Simulation summary

We ran DFT (PBEsol) on FePdCu2 (P4mm) (+2% uniaxial strain along [100], other dimensions held) and found that its lowest q = 0 optical phonon frequency ν_opt (minus sign if imaginary) is 119.0 cm-1. When Ba6Se3TeS2 (C2/m) is calculated with WC, the computed band gap is 1.72 eV. When Li2HgSe (Fm-3m) is calculated with GW (G0W0 from HSE06), the computed Eg^dir is 0.153 eV. When ordered PbSe0.8Te0.2 (R-3m) (at 2 GPa) is calculated with r2SCAN meta-GGA, the volume change is -3.667 %. When HgGa4As4Se (R3m) is calculated with HSE06 hybrid DFT, the a-axis length is 4.057 Å, the unit-cell parameter c is 50.57 Å, the crystallographic density Dx is 5.930 g/cm3 and the mean distance to the closest neighbouring atom is 2.467 Å. When HfRuIrTl (F-43m) is calculated with WC, the mean atomic volume is 16.9 Å³ per atom. When Ca5As7P (Cm) is calculated with rev-vdW-DF2 (remark: doubtful: it includes the strain energy of another functional's geometry), the formation enthalpy is -0.86 eV/atom. When LaAuO2 (P21/m) is calculated with r2SCAN meta-GGA, the mean atomic volume is 19.0 Å³ per atom. When CsBr (P63/mmc) is calculated with DFT (PBEsol), the static dielectric constant is 5.9. Experimentally, CsBr (Pm-3m) has a static permittivity of 6.66 (290 K). When GaCaN (P42/mmc) is calculated with HSE06 hybrid DFT, the computed band gap is 0.00 eV. We ran HSE06 hybrid DFT on NiCu3Mo2Ti6 (I4mm) and found that its electronic density of states near the Fermi level (within about 0.4 eV) is 0.783 states/eV per atom. We ran r2SCAN meta-GGA on Al2CaS4 (R-3m) (shear strain of +3% between the [1-100] and [0001] directions) and found that its computed band gap is 2.28 eV. In experiments on unstrained Al2CaS4 (Fddd), the band gap is 4.63 eV (single crystal, 300 K, optical energy gap). We ran PET-MAD-S 1.6 (machine-learned potential) on MoHfN2 (Pnnm) and found that its formation enthalpy is -1.12 eV/atom. When In2AuLa3 (P4/mmm) is calculated with HSE12, the computed band gap is 0.00 eV. When fluorite-type CoSi2 (Fm-3m) (+3% biaxial strain in the (110) plane, other dimensions held) is calculated with DFT-LDA, the electronic density of states near the Fermi level (within about 0.2 eV) is 0.367 states/eV per atom, the average Fermi velocity is 7.086 10⁵ m/s, the E_strain is 29.47 meV atom⁻¹ and the half-trace of the in-plane stress tensor (compression negative) is 11.82 GPa. We ran DFT (PBEsol) on Ba2InO3Br (P4/nmm) (remark: without LO-TO splitting) and found that its ω_max(Γ) is 569 cm-1. When Al2InP2As (P3m1) (+3% equibiaxial strain in (10-10)) is calculated with DFT (PBEsol), the lowest q = 0 optical phonon frequency ν_opt (minus sign if imaginary) is 56.50 cm-1, the lattice thermal conductivity at 300 K, averaged over x, y and z is 18.30 W m⁻¹ K⁻¹, the κph(300 K) perpendicular to the c axis is 21.80 W m⁻¹ K⁻¹, the c-axis lattice thermal conductivity at 300 K is 11.30 W m⁻¹ K⁻¹ and the Tr(κL)/3 at 300 K with zero isotopic mass variance is 18.32 W m⁻¹ K⁻¹. We ran r2SCAN meta-GGA on ordered In0.5Al0.5Te (I4/mcm) and found that its formation enthalpy is -0.47 eV/atom. When Sn2Pd (Fm-3m) (under uniaxial strain of -3% in the [001] direction) is calculated with PET-OMAD-S (machine-learned potential), the lowest q = 0 optical phonon frequency ν_opt (minus sign if imaginary) is 124.2 cm-1. When Mo3C2 (C2/m) is calculated with HSE06 hybrid DFT, the electronic density of states near the Fermi level (within about 0.2 eV) is 0.429 states/eV per atom. When Ga3Cu6Sr2Ba (C2/m) is calculated with r2SCAN meta-GGA (remark: doubtful), the electronic density of states near the Fermi level (within about 0.4 eV) is 0.515 states/eV per atom. We ran DFT (PBEsol) on LaAgTe2 (R-3m) and found that its me* is 0.60 m0. We ran DFT (PBEsol) on ordered SnS0.8Te0.2 (R-3m) (constrained to the Pb5S4Te lattice) and found that its lowest q = 0 optical phonon frequency ν_opt (minus sign if imaginary) is -83.05 cm-1. When Pd2ZrLuSb2 (P-3m1) is calculated with HSE06 hybrid DFT, the formation enthalpy is -0.99 eV/atom.